{"formula": "SiO2", "sg": "C2221", "case": "+3% axial strain in the [001] direction", "xc": "DFT-LDA", "theoretical VBM–CBM gap [eV]": 6.32, "observed": "unstrained SiO2 (phase not stated): band gap 9.1 eV (298 K)"}
{"formula": "Bi2SbTe3", "sg": "P3m1", "xc": "PBE0@PBE", "remark": "doubtful: the step to a band edge, which was taken from another method's bands, may not hold here", "theoretical VBM–CBM gap [eV]": 0.56}
{"formula": "Ge3Hf3N8", "sg": "P-6", "xc": "DFT (PBE)", "theoretical VBM–CBM gap [eV]": 1.43}
{"formula": "cubic HfO2", "sg": "Fm-3m", "xc": "LDA (VWN)", "theoretical VBM–CBM gap [eV]": 3.61, "observed": "HfO2 (phase not stated): band gap 5.68 eV (approximate value)"}
{"formula": "lutetium indium gallium oxide LuIn2GaO6", "sg": "P-6m2", "xc": "HSE06 hybrid DFT", "theoretical VBM–CBM gap [eV]": 2.94}
{"formula": "LaP5", "sg": "P21/m", "case": "+1.5% biaxial strain in the (001) plane", "xc": "DFT (PBE)", "remark": "doubtful: so small a gap may close between the k-points", "theoretical VBM–CBM gap [eV]": 0.06}
{"formula": "NaLiNb2O6", "sg": "R3", "case": "+1.2% biaxial strain in the (0001) plane", "xc": "rev-vdW-DF2", "theoretical VBM–CBM gap [eV]": 3.15}
{"formula": "barium titanium tin oxide Ba2TiSnO6", "sg": "Pmm2", "case": "+1.5% axial strain in the [001] direction", "xc": "HSE06 hybrid DFT", "theoretical VBM–CBM gap [eV]": 3.17}
{"formula": "lead strontium titanium oxide PbSrTi2O6", "sg": "P4mm", "xc": "HSE06 hybrid DFT", "theoretical VBM–CBM gap [eV]": 3.32, "observed": "Pb0.5Sr0.5TiO3 (alloy): optical gap 3.55 eV (film)"}
{"formula": "double perovskite Cs2NaYBr6", "xc": "HSE06 hybrid DFT", "theoretical VBM–CBM gap [eV]": 5.53}
{"formula": "ZrSnSSe3", "sg": "P3m1", "case": "+2% biaxial strain in the (0001) plane", "xc": "DFT-LDA", "theoretical VBM–CBM gap [eV]": 0.26}
{"formula": "ordered W0.5Mo0.5Te2", "sg": "P-6m2", "xc": "rev-vdW-DF2", "theoretical VBM–CBM gap [eV]": 0.69}
{"formula": "Ga3SeS2", "sg": "C2/m", "case": "(010)-plane biaxial strain: +1.6%, cell clamped out of plane", "xc": "HSE06@PBE", "theoretical VBM–CBM gap [eV]": 1.94}
{"formula": "indium selenide InSe", "case": "2D form, +1% equibiaxial in-plane strain", "xc": "DFT (PBE)", "theoretical VBM–CBM gap [eV]": 1.22}
{"formula": "HfV2TiSi8", "sg": "Cm", "case": "+1% biaxial strain in the (001) plane", "xc": "r2SCAN meta-GGA", "theoretical VBM–CBM gap [eV]": 0.00}
{"formula": "Ba2TeSeO6", "sg": "Pm", "xc": "PBE0@PBE", "theoretical VBM–CBM gap [eV]": 5.16}
{"formula": "ZrTi2FeNi2 intermetallic", "sg": "P21/m", "case": "biaxial ε∥ = +2%, (001) plane", "xc": "DFT-LDA", "theoretical VBM–CBM gap [eV]": 0.00}
{"formula": "zinc-blende CdS", "case": "under 1 GPa", "xc": "r2SCAN meta-GGA", "theoretical VBM–CBM gap [eV]": 1.47, "observed": "CdS (sphalerite, F-43m) at ambient pressure: band gap 2.42 eV (298 K)"}
{"formula": "ordered GaP0.25As0.75", "sg": "I-42m", "case": "biaxial ε∥ = -4.5%, (001) plane", "xc": "TASK", "theoretical VBM–CBM gap [eV]": 1.71, "observed": "GaP0.25As0.75 (alloy, F-43m): band gap 1.72 eV (film, photoluminescence)"}
{"formula": "tungsten titanium rhenium sulfide WTi2ReS8", "sg": "P-6m2", "case": "biaxial ε∥ = +1.6%, (0001) plane", "xc": "r2SCAN meta-GGA", "theoretical VBM–CBM gap [eV]": 0.00}
{"formula": "Fe3CoPt4Ag4", "sg": "Pmm2", "case": "on the lattice of Fe3CoPt4Ni4", "xc": "DFT (PBE)", "theoretical VBM–CBM gap [eV]": 0.00}
{"formula": "rhombohedral In2O3", "xc": "HSE06 hybrid DFT", "theoretical VBM–CBM gap [eV]": 2.71, "observed": "band gap 3.0 eV (corundum type, approximate)"}
{"formula": "Al4P2AsSb", "sg": "P-42m", "case": "-1.2% uniaxial strain along [110]", "xc": "B3PW91", "theoretical VBM–CBM gap [eV]": 1.60}
{"formula": "Hf2GeSiO8", "sg": "Imm2", "xc": "HSE06@PBE", "theoretical VBM–CBM gap [eV]": 4.30}
{"formula": "CaFCl", "sg": "P4/nmm", "case": "biaxial ε∥ = +1.5%, (001) plane", "xc": "GW (G0W0@PBE)", "theoretical VBM–CBM gap [eV]": 8.88}
{"formula": "lead bismuth gallium telluride PbBiGaTe4", "sg": "I-4m2", "xc": "DFT (PBEsol)", "theoretical VBM–CBM gap [eV]": 0.00}
{"formula": "Cd4Zn2SSe5", "sg": "P3m1", "case": "biaxial ε∥ = -0.5%, (0001) plane", "xc": "HSE06@PBE", "theoretical VBM–CBM gap [eV]": 1.48}
{"formula": "barium hafnium titanium oxide Ba3HfTi2O9", "sg": "Amm2", "case": "uniaxial [001] strain of +2%, laterally clamped", "xc": "rSCAN", "theoretical VBM–CBM gap [eV]": 2.73}
{"formula": "CsCl-type CsBr", "sg": "Pm-3m", "xc": "DFT (PBEsol)", "theoretical VBM–CBM gap [eV]": 4.58, "observed": "band gap 7.3 eV"}
{"formula": "ordered Mg0.5Zn0.5O", "sg": "R-3m", "case": "under +2.4% shear between [11-20] and [1-100]", "xc": "DFT (PBEsol)", "theoretical VBM–CBM gap [eV]": 2.06, "observed": "Mg0.5Zn0.5O (alloy): band gap 4.5 eV (film, metastable solid solution)"}
{"formula": "h-BN", "sg": "P63/mmc", "case": "+1% biaxial strain in the (0001) plane", "xc": "r2SCAN meta-GGA", "theoretical VBM–CBM gap [eV]": 4.01, "observed": "unstrained BN (hexagonal, P63/mmc): band gap 6.4 eV (approximate)"}
{"formula": "4H-SiC", "sg": "P63mc", "case": "-1.2% biaxial strain in the (0001) plane", "xc": "DFT (PBEsol)", "theoretical VBM–CBM gap [eV]": 2.02, "observed": "unstrained SiC (4H, P63mc): band gap 3.2 eV (298 K)"}